First-principles data

RbCrSe2 (R3m), neutral Se vacancy (site 1 of 2), calculated in a cell of 28 atoms / r²SCAN / calculated widest gap near the Fermi level: 0.484 eV / calculated gap between filled and empty levels: 0.000 eV
NaBiTi2O6 (bismuth sodium titanate) (P4mm), substitutional Sn impurity at the Bi site, substitution level 1/4 / r²SCAN+rVV10 / calculated widest gap near the Fermi level: 1.139 eV / calculated gap between filled and empty levels: 0.690 eV [expt.: undoped Na0.5Bi0.5TiO3 (alloy, R3c): optical gap = 3.03 eV (ceramic, direct-gap Tauc extrapolation, UV-visible Tauc plot)]
Cu6SnWSe8 (I-4m2) / r²SCAN / calculated widest gap near the Fermi level: 0.376 eV / calculated gap between filled and empty levels: 0.376 eV
TeO3 (R-3c), Ge substituting for Te, 1 in 8 / SCAN / calculated widest gap near the Fermi level: 1.542 eV / calculated gap between filled and empty levels: 0.071 eV [expt.: undoped TeO3 (VF3-type rhombohedral (phase I, beta-TeO3), R-3c): band gap = 3.25 eV (powder)]
Zr2Pt3S5Se5 (P3m1), neutral Se self-interstitial, calculated in a cell of 45 atoms / r²SCANh / calculated widest gap near the Fermi level: 0.640 eV / calculated gap between filled and empty levels: 0.640 eV
NbSeBr3 (P2/c), neutral Nb self-interstitial, calculated in a cell of 40 atoms / HSE06+SOC (remark: doubtful) / calculated widest gap near the Fermi level: 0.972 eV / calculated gap between filled and empty levels: 0.972 eV
LiMgFeO3 (C2), neutral Fe vacancy, 36-atom cell / HSE06 / calculated widest gap near the Fermi level: 1.681 eV / calculated gap between filled and empty levels: 1.681 eV / net spin moment of the cell: 2 μB / largest spin moment on one atom: 4.108 μB
In5AlP3Sb3 (Cm), neutral P-on-In antisite (site 3 of 5), calculated in a cell of 36 atoms / r²SCAN / calculated widest gap near the Fermi level: 0.361 eV / calculated gap between filled and empty levels: 0.361 eV
K2MgC2O6 (R-3m), substitutional B impurity at the C site, substitution level 1/8 / PBEsol (remark: doubtful: the moment doesn't fit the electron count, so bands are partly filled on this k-mesh) / calculated widest gap near the Fermi level: 4.069 eV / calculated gap between filled and empty levels: 0.000 eV
Tl2HgSe2 (P2_1/c) / LDA / calculated widest gap near the Fermi level: 0.546 eV / calculated gap between filled and empty levels: 0.546 eV
InAl5N3As3 (Cm), substitutional Se impurity at the As site (site 2 of 3), substitution level 1/9 / HSE06 / calculated widest gap near the Fermi level: 0.352 eV / calculated gap between filled and empty levels: 0.000 eV
Zn2SSe (Pm) / LDA / calculated widest gap near the Fermi level: 1.398 eV / calculated gap between filled and empty levels: 1.398 eV
AlAsSe3 (C2/m) / HSE06+D3(BJ) / calculated widest gap near the Fermi level: 1.513 eV / calculated gap between filled and empty levels: 1.513 eV
Sb2Se2Te (R3m), substitutional Au impurity at the Sb site (next to 6 Se), substitution level 1/14 / HSE06 / calculated widest gap near the Fermi level: 0.622 eV / calculated gap between filled and empty levels: 0.000 eV
Sn3GeS2Se6 (P3m1), neutral S-on-Se antisite (site 2 of 6), calculated in a cell of 36 atoms / B3LYP / calculated widest gap near the Fermi level: 1.137 eV / calculated gap between filled and empty levels: 1.137 eV
Fr3Cu3As2 (R-3m), neutral interstitial H, calculated in a cell of 32 atoms / PBEsol / calculated widest gap near the Fermi level: 0.543 eV / calculated gap between filled and empty levels: 0.000 eV
Sn3PtS7Te (R3m) / SOGGA / calculated widest gap near the Fermi level: 0.383 eV / calculated gap between filled and empty levels: 0.383 eV
Si5CGe4 (I-4), substitutional vanadium impurity at the Si site (next to 1 C), substitution level 1/15 / HSE06 / calculated widest gap near the Fermi level: 0.943 eV / calculated gap between filled and empty levels: 0.943 eV / net spin moment of the cell: 1 μB / largest spin moment on one atom: 1.265 μB
Cr2Si2O7 (C2/m), neutral Si vacancy, calculated in a cell of 33 atoms / r²SCANh (remark: not the ground state; doubtful) / calculated widest gap near the Fermi level: 0.930 eV / calculated gap between filled and empty levels: 0.414 eV / largest spin moment on one atom: 2.563 μB
Na2SnBr4 (Cmmm), neutral Br vacancy (4-fold site), calculated in a cell of 28 atoms / HSE06 / calculated widest gap near the Fermi level: 1.783 eV / calculated gap between filled and empty levels: 0.884 eV / net spin moment of the cell: 1 μB / largest spin moment on one atom: 0.187 μB
Ga2AsSb (Pmn2_1), substitutional Al impurity at the Ga site (next to 1 As and 3 Sb), substitution level 1/16 / HSEsol / calculated widest gap near the Fermi level: 0.843 eV / calculated gap between filled and empty levels: 0.843 eV [expt.: undoped GaAs0.5Sb0.5 (alloy, F-43m): band gap = 0.81 eV]
HfZr2Pt4Sb4 (Fmm2), substitutional Cu impurity at the Pt site, substitution level 1/12 / HSE06 / calculated widest gap near the Fermi level: 1.106 eV / calculated gap between filled and empty levels: 0.000 eV
BaCuCoF6 (C2) / LC-ωPBE (remark: doubtful) / calculated widest gap near the Fermi level: 8.827 eV
Ga6N3P2As (C222) / HISS / calculated widest gap near the Fermi level: 2.162 eV / calculated gap between filled and empty levels: 2.162 eV
IrPTe (P2_13), neutral Ir vacancy, calculated in a cell of 24 atoms / LAK / calculated widest gap near the Fermi level: 0.584 eV / calculated gap between filled and empty levels: 0.000 eV
In2S3 (Cm), neutral In vacancy, 35-atom cell / r²SCAN+D4 / calculated widest gap near the Fermi level: 1.024 eV / calculated gap between filled and empty levels: 0.452 eV [expt.: undoped In2S3 (beta, tetragonal, I41/amd): band gap = 2.0 eV (single crystal, optical absorption)]
Ga7P6As (R3) / HSE06 / calculated widest gap near the Fermi level: 2.264 eV / calculated gap between filled and empty levels: 2.264 eV
AgZn2GaSe4 (Pm), substitutional Ge impurity at the Ga site, substitution level 1/4 / HSE06 (remark: doubtful: the moment doesn't fit the electron count, so bands are partly filled on this k-mesh) / calculated widest gap near the Fermi level: 0.742 eV / calculated gap between filled and empty levels: 0.000 eV / net spin moment of the cell: 0.750 μB / largest spin moment on one atom: 0.131 μB
K3V5O14 (potassium pentavanadate) (P31m) / GW (G0W0 from HSE06) / calculated widest gap near the Fermi level: 4.544 eV / calculated gap between filled and empty levels: 4.544 eV
Cd3ZnSn2O8 (Imm2), substitutional Al impurity at the Sn site, substitution level 1/4 / WC (remark: doubtful: the run may have ended in a false, metastable or unconverged electronic or spin state) / calculated widest gap near the Fermi level: 0.652 eV
Cd7HgS2Se6 (P3m1) / r²SCAN / calculated widest gap near the Fermi level: 0.962 eV / calculated gap between filled and empty levels: 0.962 eV
3R beta-CuCNS, substitutional Re impurity at the Cu site, substitution level 1/8 / HSE06 / calculated widest gap near the Fermi level: 1.630 eV / calculated gap between filled and empty levels: 1.630 eV [expt.: undoped CuCNS (beta, hexagonal (rhombohedral), R3m): band gap = 3.6 eV (powder, UV-visible absorption)]